First-principles data

Compound	Space group	System	measured	Theory	Remark	Result
MoRuSi	I4mm	-	-	hybrid DFT (HSE06)	-	density of electronic states g(E) within roughly 0.2 eV on either side of the Fermi level 0.431 states/eV per atom; Fermi velocity averaged over the Fermi surface 4.506 10⁵ m/s
MgNb2Ru3	P4/mmm	-	-	DFT (r2SCAN)	-	mass per unit volume 9.078 g/cm³; mean nearest-neighbour (NN) spacing 2.678 Å; unit-cell edge length a 3.154 Å; c lattice constant 9.439 Å; mean bond length between the Ru site and its 12 nearest neighbours 2.858 Å
NbCo2B2	I4/mmm	-	-	r2SCAN+rVV10	-	density of electronic states g(E) within roughly 0.2 eV on either side of the Fermi level 0.544 states/eV per atom
CdZnSSe	P63mc	-	-	PET-MAD-S 1.6 (machine-learned potential)	-	volume per atom 24.0 Å³ per atom
ZrRu6P4	P-6m2	-	-	hybrid DFT (HSE06)	doubtful: it includes the strain energy of another functional's geometry	heat of formation -0.94 eV atom⁻¹
AtCl3	Cmc21	+3.6% shear strain between [100] and [001]	-	HSE06+D3	doubtful: it relaxed to a cell whose proportions differ from the given one's by over 8%; without LO-TO splitting	highest Γ-point phonon frequency 334 cm^-1
BaCu2GeS4	P3121	-	band gap = 2.47 eV (powder)	hybrid DFT (HSE06)	-	computed band-gap energy 2.41 eV
ZrRhCuSi2	I-4m2	-	-	hybrid DFT (HSE06)	-	computed band-gap energy 0.00 eV
Ge2SSe3	Cm	-3.6% biaxial strain in the (001) plane, other dimensions held	-	r2SCAN+D3(BJ)	-	computed minimum direct band gap 1.345 eV
CsInH4	F-43m	-	-	hybrid DFT (HSE06)	-	heat of formation -0.08 eV atom⁻¹
Mo2W3N5	P-6m2	-	-	DFT (LDA)	-	density of electronic states g(E) within roughly 0.2 eV on either side of the Fermi level 0.569 states/eV per atom
Si2SSe3	C2	on the lattice of Ge2SSe3	-	hybrid DFT (HSE06)	-	computed band-gap energy 3.50 eV
SrPbSeO6	P312	-	-	DFT-PBEsol	-	CBM effective mass 0.40 m_e
SrCaI4	Cmmm	-	-	hybrid DFT (HSE06)	-	computed minimum direct band gap 4.748 eV
H2ScBr5	P1	-	-	HSE06+D3(BJ)	-	K_0 14 GPa
Al2Rh	C2/m	-	-	DFT-PBEsol	-	heat of formation -0.60 eV atom⁻¹